Crystal & Space group & System & lab value & Method & Remark & Result \\
\hline
Sc5Co4In & P4/mmm & - & - & DFT (PBEsol) & - & VRH shear modulus G 46.86 GPa; VRH-averaged elastic modulus E 122.9 GPa; elastic stiffness coefficient c11 182.9 GPa; elastic stiffness coefficient c12 50.82 GPa; elastic stiffness coefficient c13 93.76 GPa; elastic stiffness coefficient c33 135.6 GPa \\
SiBr3 & R-3 & - & - & r2SCAN+D3(BJ) & - & VRH shear modulus G 4.67 GPa; VRH-averaged elastic modulus E 11.64 GPa; elastic stiffness coefficient c11 16.84 GPa; elastic stiffness coefficient c12 4.08 GPa; elastic stiffness coefficient c13 2.25 GPa \\
ordered Ge0.5Si0.5O2 & #65 & fixed SnSiO4 cell & - & DFT (PBEsol) & - & VRH shear modulus G 106.2 GPa; VRH-averaged elastic modulus E 243.4 GPa; ν_VRH 0.146; longitudinal sound speed in the polycrystalline material 7.467 km/s; shear sound speed (polycrystalline) 4.809 km/s \\
CoCu & #164 & - & - & EAM (force field) & - & VRH shear modulus G 56.57 GPa; VRH-averaged elastic modulus E 150.1 GPa; elastic stiffness coefficient c11 250.7 GPa; elastic stiffness coefficient c12 108.8 GPa; elastic stiffness coefficient c13 82.91 GPa; elastic stiffness coefficient c33 253.1 GPa \\
MoCu5 & #65 & - & - & EAM (force field) & doubtful: it relaxed to a cell whose proportions differ from the given one's by over 8% & VRH shear modulus G 35.07 GPa; VRH-averaged elastic modulus E 96.72 GPa; ν_VRH 0.379; longitudinal sound speed in the polycrystalline material 4.589 km/s; shear sound speed (polycrystalline) 2.025 km/s; elastic Debye temperature θD 286.6 K \\
CoAl2 & #70 & - & - & MACE-MPA-0 (machine-learned potential) & - & VRH shear modulus G 59.02 GPa; VRH-averaged elastic modulus E 152.9 GPa; ν_VRH 0.296; longitudinal sound speed in the polycrystalline material 6.684 km/s; shear sound speed (polycrystalline) 3.599 km/s; elastic Debye temperature θD 499.7 K \\
Ag3AuHg2O8 & #2 & - & - & MACE-MPA-0 (machine-learned potential) & - & VRH shear modulus G 27.77 GPa; VRH-averaged elastic modulus E 74.76 GPa; ν_VRH 0.346; longitudinal sound speed in the polycrystalline material 3.602 km/s; shear sound speed (polycrystalline) 1.748 km/s; elastic Debye temperature θD 244.4 K \\
La8Cu2Ag & #12 & - & - & PET-MAD-S 1.6 (machine-learned potential) & - & VRH shear modulus G 4.67 GPa; VRH-averaged elastic modulus E 13.31 GPa; ν_VRH 0.426; longitudinal sound speed in the polycrystalline material 2.307 km/s; shear sound speed (polycrystalline) 0.828 km/s; elastic Debye temperature θD 90.26 K \\
Nb4Co3Ni3Ti2 & #6 & - & - & PET-OMat-S (machine-learned potential) & - & VRH shear modulus G 74.54 GPa; VRH-averaged elastic modulus E 196.1 GPa; ν_VRH 0.315; longitudinal sound speed in the polycrystalline material 5.809 km/s; shear sound speed (polycrystalline) 3.018 km/s; elastic Debye temperature θD 418.5 K \\
diamond-cubic germanium & - & - & shear modulus 55.3 GPa, Young's modulus 131.6 GPa (isotropic aggregate from single-crystal data), C11 128.5 GPa (300 K), C12 48.23 GPa (single crystal, 298 K), C44 68.3 GPa (diamond, 298 K, ultrasound), Poisson's ratio 0.28 & GFN1-xTB (tight binding) & - & VRH shear modulus G 32.60 GPa; VRH-averaged elastic modulus E 84.54 GPa; elastic stiffness coefficient c11 103.6 GPa; elastic stiffness coefficient c12 52.19 GPa; elastic stiffness coefficient c44 38.20 GPa; ν_VRH 0.297 \\
TiZnGa2 & #123 & - & - & SevenNet-l3i5 (machine-learned potential) & - & VRH shear modulus G 31.20 GPa; VRH-averaged elastic modulus E 84.89 GPa; elastic stiffness coefficient c11 135.1 GPa; elastic stiffness coefficient c12 85.38 GPa; elastic stiffness coefficient c13 81.62 GPa; elastic stiffness coefficient c33 145.1 GPa \\
Co3Zn2Sn & #164 & - & - & PET-OMat-S (machine-learned potential) & - & VRH shear modulus G 67.89 GPa; VRH-averaged elastic modulus E 177.7 GPa; elastic stiffness coefficient c11 270.4 GPa; elastic stiffness coefficient c12 107.8 GPa; elastic stiffness coefficient c13 88.61 GPa; elastic stiffness coefficient c33 283.9 GPa \\
Cr3Pt5 & #123 & fixed V3Pt5 cell & - & PET-OMat-S (machine-learned potential) & - & VRH shear modulus G 82.32 GPa; VRH-averaged elastic modulus E 211.8 GPa; elastic stiffness coefficient c11 328.1 GPa; elastic stiffness coefficient c12 36.17 GPa; elastic stiffness coefficient c13 125.8 GPa; elastic stiffness coefficient c33 254.9 GPa \\
RbCaSbCl6 & P312 & - & - & PET-OMat-S (machine-learned potential) & - & VRH shear modulus G 4.73 GPa; VRH-averaged elastic modulus E 12.59 GPa; elastic stiffness coefficient c11 25.22 GPa; elastic stiffness coefficient c12 15.04 GPa; elastic stiffness coefficient c13 7.87 GPa; elastic stiffness coefficient c33 12.03 GPa \\
Cd2SiTe4 & #121 & - & - & AM05 & - & VRH shear modulus G 12.24 GPa; VRH-averaged elastic modulus E 31.19 GPa; elastic stiffness coefficient c11 37.76 GPa; elastic stiffness coefficient c12 12.12 GPa; elastic stiffness coefficient c13 19.52 GPa \\
RbKGeF6 & P312 & - & - & PET-MAD-S 1.6 (machine-learned potential) & - & VRH shear modulus G 8.70 GPa; VRH-averaged elastic modulus E 22.80 GPa; elastic stiffness coefficient c11 46.15 GPa; elastic stiffness coefficient c12 30.19 GPa; elastic stiffness coefficient c13 11.85 GPa; elastic stiffness coefficient c33 16.85 GPa \\
ordered Hg0.25Zn0.75S & #160 & - & - & PET-OMat-S (machine-learned potential) & - & VRH shear modulus G 27.88 GPa; VRH-averaged elastic modulus E 72.82 GPa; elastic stiffness coefficient c11 102.2 GPa; elastic stiffness coefficient c12 40.74 GPa; elastic stiffness coefficient c13 38.98 GPa; elastic stiffness coefficient c33 122.2 GPa \\
Pt5Au3 & #166 & - & - & EAM (force field) & - & VRH shear modulus G 38.82 GPa; VRH-averaged elastic modulus E 110.3 GPa; elastic stiffness coefficient c11 285.4 GPa; elastic stiffness coefficient c12 203.4 GPa; elastic stiffness coefficient c13 201.1 GPa; elastic stiffness coefficient c33 307.9 GPa \\
YAgAl & #62 & - & - & PET-OMat-S (machine-learned potential) & - & VRH shear modulus G 31.28 GPa; VRH-averaged elastic modulus E 82.02 GPa; energy per atom referenced to the Imm2 structure 22.68 meV per atom; ν_VRH 0.311; longitudinal sound speed in the polycrystalline material 4.462 km/s; shear sound speed (polycrystalline) 2.336 km/s \\
ordered Ga0.2Al0.8N & #87 & - & - & PET-MAD-S 1.6 (machine-learned potential) & - & VRH shear modulus G 191.1 GPa; VRH-averaged elastic modulus E 457.9 GPa; elastic stiffness coefficient c11 458.9 GPa; elastic stiffness coefficient c12 120.4 GPa; elastic stiffness coefficient c13 178.5 GPa; elastic stiffness coefficient c33 400.9 GPa \\
Fe4IrPd3 & #123 & - & - & PET-OMat-S (machine-learned potential) & - & VRH shear modulus G 79.01 GPa; VRH-averaged elastic modulus E 200.2 GPa; elastic stiffness coefficient c11 273.1 GPa; elastic stiffness coefficient c12 30.70 GPa; elastic stiffness coefficient c13 113.8 GPa; elastic stiffness coefficient c33 229.7 GPa \\
CaSb4 & P21/c & - & - & DFT (PBEsol) & - & VRH shear modulus G 8.13 GPa; VRH-averaged elastic modulus E 22.08 GPa; ν_VRH 0.358; longitudinal sound speed in the polycrystalline material 2.708 km/s; shear sound speed (polycrystalline) 1.273 km/s \\
Ga2Al4P3As3 & #6 & - & - & MACE-MPA-0+D3(BJ) (machine-learned potential) & - & VRH shear modulus G 38.80 GPa; VRH-averaged elastic modulus E 101.7 GPa; ν_VRH 0.311; empirically estimated Vickers hardness 5.859 GPa; longitudinal sound speed in the polycrystalline material 6.230 km/s; shear sound speed (polycrystalline) 3.262 km/s \\
ordered Sn0.3Si0.7 & #8 & - & - & PET-OMat-S (machine-learned potential) & - & VRH shear modulus G 42.56 GPa; VRH-averaged elastic modulus E 105.0 GPa; ν_VRH 0.234; empirically estimated Vickers hardness 6.427 GPa; longitudinal sound speed in the polycrystalline material 5.719 km/s; shear sound speed (polycrystalline) 3.372 km/s \\
Hf4WMn5 & #123 & - & - & PET-OMat-S (machine-learned potential) & - & VRH shear modulus G 67.23 GPa; VRH-averaged elastic modulus E 176.9 GPa; elastic stiffness coefficient c11 302.5 GPa; elastic stiffness coefficient c12 102.0 GPa; elastic stiffness coefficient c13 91.21 GPa; elastic stiffness coefficient c33 269.9 GPa \\
Ba4SrCdN2Bi2 & Cmmm & - & - & SevenNet-0 (machine-learned potential) & - & VRH shear modulus G 18.53 GPa; VRH-averaged elastic modulus E 48.23 GPa; ν_VRH 0.301; longitudinal sound speed in the polycrystalline material 3.236 km/s; shear sound speed (polycrystalline) 1.725 km/s; elastic Debye temperature θD 181.0 K \\
SiF4 & I-43m & - & - & PET-OMat-S+D3(BJ) (machine-learned potential) & - & VRH shear modulus G 5.60 GPa; VRH-averaged elastic modulus E 14.34 GPa; elastic stiffness coefficient c11 14.76 GPa; elastic stiffness coefficient c12 8.91 GPa; elastic stiffness coefficient c44 8.64 GPa; ν_VRH 0.280 \\
ordered Mo0.5W0.5RuCo2 & #38 & - & - & MACE-MPA-0 (machine-learned potential) & - & VRH shear modulus G 121.6 GPa; VRH-averaged elastic modulus E 314.7 GPa; ν_VRH 0.294; longitudinal sound speed in the polycrystalline material 5.927 km/s; shear sound speed (polycrystalline) 3.202 km/s; elastic Debye temperature θD 457.8 K \\
ordered Cd0.875Hg0.125Se0.125Te0.875 & #160 & - & - & Stillinger-Weber (force field) & - & VRH shear modulus G 20.09 GPa; VRH-averaged elastic modulus E 52.29 GPa; elastic stiffness coefficient c11 72.84 GPa; elastic stiffness coefficient c12 30.59 GPa; elastic stiffness coefficient c13 27.96 GPa; elastic stiffness coefficient c33 75.62 GPa \\
ordered Al0.25Ga0.75Te0.25Se0.25S0.5 & #1 & P1 chemical order, 50% hetero-pairs & - & MACE-MPA-0+D3(BJ) (machine-learned potential) & - & VRH shear modulus G 17.94 GPa; VRH-averaged elastic modulus E 44.92 GPa; maximum zone-centre vibrational frequency of the computational cell 366.1 1/cm; ΔE relative to the Cm configuration 18.15 meV per atom; ν_VRH 0.252 \\
MgPd5Ga2 & I4/mmm & on the lattice of MgPd5Cd2 & - & PET-MAD-S 1.6 (machine-learned potential) & - & VRH shear modulus G 35.65 GPa; VRH-averaged elastic modulus E 93.89 GPa; elastic stiffness coefficient c11 127.9 GPa; elastic stiffness coefficient c12 56.93 GPa; elastic stiffness coefficient c13 71.22 GPa; elastic stiffness coefficient c33 114.6 GPa \\
Ga6N2P3Sb & #6 & - & - & MACE-MPA-0 (machine-learned potential) & - & VRH shear modulus G 31.56 GPa; VRH-averaged elastic modulus E 82.00 GPa; ν_VRH 0.299; longitudinal sound speed in the polycrystalline material 4.738 km/s; shear sound speed (polycrystalline) 2.536 km/s; elastic Debye temperature θD 318.0 K \\